DFT results

Task: estimate the r2SCAN+D3(BJ)+SOC result for ZrICl (P$\bar{1}$, #2) (remark: doubtful: it includes the strain energy of another functional's geometry).
Answer: formation energy from the elements -1.61 eV per atom

Task: estimate the BEEF-vdW result for Ag$_3$AsO$_4$ (C2/c, #15) (remark: doubtful: it includes the strain energy of another functional's geometry).
Answer: formation energy from the elements -0.68 eV per atom
In the lab, Ag3AsO4 (P-43n) shows a formation enthalpy of -634 kJ/mol (at 298 K).